RbTlSe (P3m1) by r²SCAN+rVV10 -> bulk modulus B_0 19 GPa
GaZrCo2 Heusler alloy, double counting: fixed, kelvin: 600 by PBEsol+DMFT at 600 K with a fixed double counting -> magnetic-ion character at the poorer band edge in DMFT, set to 0 if gapless or if a wide band determines the gap 0.0 %
SrCu2GeS4 (I-42m) by r2SCAN -> mean atomic volume 20.4 Å³ per atom [lab value: SrCu2GeS4 (P32): volume 20.81 Å³/atom (diffraction)]
Hg3Sr4O7 (R-3m, #166) by r2SCAN -> mean atomic volume 19.6 Å³ per atom
Sr2CsBr5 (I4/mcm, #140) by r²SCAN+rVV10 -> heat of formation -2.35 eV per atom
GaMo5Li2 (I4/mmm, #139) by PBE -> magnetic moment 0.00 μB per atom
Tl11Cd2Cs5 (Amm2, #38) by r2SCAN -> magnetic moment 0.00 μB per atom
PdFeOCl3 (Pm, #6) by r²SCAN+U+rVV10 -> theoretical density 4.24 g/cm³, formation energy ΔE_cp relative to the most competing phases 127 meV/atom
ZnFe3 (P6_3/mmc, #194) by r2SCAN -> magnetic moment 1.95 μB per atom
AgMgLuLi (F-43m, #216) by r2SCAN -> theoretical density 6.21 g/cm³, cohesive energy (E_coh) 2.62 eV per atom, density of states at the Fermi level 0.91 per eV per atom
Nb4SiTe4 (Pbam, #55) by r²SCAN+rVV10 -> heat of formation -0.71 eV per atom
Co2CsSe2 (I4/mmm, #139) by r²SCAN+rVV10 (remark: the magnetic order is undecided) -> magnetic moment 0.00 μB per atom
CsAs3O4Cl2 (C2) by r²SCANh -> calculated energy gap 4.49 eV
PtTaSi (P-62m, #189) by r2SCAN -> theoretical density 14.78 g/cm³, formation energy ΔE_cp relative to the most competing phases 50 meV/atom, cohesive energy (E_coh) 6.81 eV per atom, density of states at the Fermi level 0.52 per eV per atom
NiTaZr (Pnma, #62) by r2SCAN -> mean atomic volume 17.4 Å³ per atom
chalcopyrite FeCuS2 by HSE06 -> calculated smallest valence-to-conduction band separation at the same k-point 1.71 eV [lab value: FeCuS2 (I-42d): smallest direct gap 0.76 eV (film, spectroscopic ellipsometry)]